With DFT (r2SCAN), we obtain for Hg2AgHf5 (P42/mcm) a calculated E_gap of 0.00 eV. With DD-RSH-CAM with spin-orbit coupling, we obtain for ZnGeP2 (zinc germanium diphosphide) (P-4m2) a calculated E_gap of 0.92 eV. Experiment gives ZnGeP2 (I-42d) a band gap of 2.0 eV (single crystal, absorption edge and electroreflectance). With hybrid DFT (HSE06), we obtain for Zn9InC10N20 (P1) a calculated E_gap of 2.78 eV. With r²SCAN+rVV10, we obtain for NaTeOF5 (sodium pentafluoroorthotellurate) (P4/n) a calculated E_gap of 4.07 eV. Calculations on La2CBr2 (P-3m1) with r²SCAN+D4 yield a calculated E_gap of 0.61 eV. With r²SCAN+rVV10, we obtain for Bi6Na5Te12 (P-3m1) a calculated E_gap of 0.00 eV. Calculations on BeKAs (P4/nmm) with hybrid DFT (HSE06) yield a calculated E_gap of 1.69 eV. With hybrid DFT (HSE06), we obtain for BiAl2As (I-42d) a calculated E_gap of 1.40 eV. With DD-RSH-CAM with spin-orbit coupling, we obtain for Ca2WTeO8 (I-4) a calculated E_gap of 6.64 eV. Calculations on LiTlAgInSe4 (I-4) with DD-r²SCANH with spin-orbit coupling yield a calculated E_gap of 1.28 eV. Calculations on Os4ThSb12 (Im-3) with r²SCAN+rVV10 yield a calculated E_gap of 0.63 eV. Calculations on Hf7Cs2O15 (C2/m) with hybrid DFT (HSE06) yield a calculated E_gap of 4.69 eV. Calculations on Tm8Co3Pt21 (I4/mmm) with DFT (r2SCAN) (remark: 4f levels left out) yield a calculated E_gap of 0.00 eV. With DFT (r2SCAN), we obtain for Nb4SrNa3O12 (P42mc) a calculated E_gap of 0.00 eV. Calculations on K2ZnSi4 (P-4m2) with hybrid DFT (HSE06) yield a calculated E_gap of 1.73 eV. Calculations on In2SeS (P3m1) with DD-RSH-CAM with spin-orbit coupling yield a calculated E_gap of 1.36 eV.